Computed values

At the an optimally tuned hybrid with spin-orbit coupling level, AgGeSbSe3 (space group Cc) shows a calculated energy gap of 1.18 eV.
According to hybrid DFT (HSE06), Ga3Ge2As3H4Cl4 (space group P3m1) has a calculated energy gap of 1.64 eV.
At the DD-r2SCANH level, Ca3Ti2O7 (space group Pnma) shows a calculated energy gap of 4.68 eV. In the lab, Ca3Ti2O7 (Cmc21) shows a band gap of 3.94 eV (single crystal, 300 K, optical absorption).
At the DFT (r2SCAN) level, Zn4BeO5 (space group I-4) shows a calculated energy gap of 1.93 eV.
At the hybrid DFT (HSE06) level, Sr2Bi2O7 (space group Imma) shows a calculated energy gap of 1.67 eV.
At the hybrid DFT (HSE06) level, Mg6Se5S (space group C2/m) shows a calculated energy gap of 2.79 eV.
At the HSEsol level, cubic BaZrO3 (space group Pm-3m) shows a calculated energy gap of 4.69 eV. Measurements on it find a band gap of 4.97 eV (powder, 295 K, diffuse reflectance).
At the hybrid DFT (HSE06) level, ZnGaGeCON (space group P3m1) shows a calculated energy gap of 2.11 eV.
According to r2SCAN+rVV10, Hg2In4O2SeS4Cl2 (space group Pm) has a calculated energy gap of 0.56 eV.
According to r2SCANh, BaZrSb2O6 (space group P-3m1) has a calculated energy gap of 3.55 eV.
At the r2SCAN+rVV10 level, NF3 (space group R3c) shows a calculated energy gap of 7.17 eV.
At the DD-r2SCANH with spin-orbit coupling level, ScIn(BO3)2 (space group R-3) shows a calculated energy gap of 7.48 eV.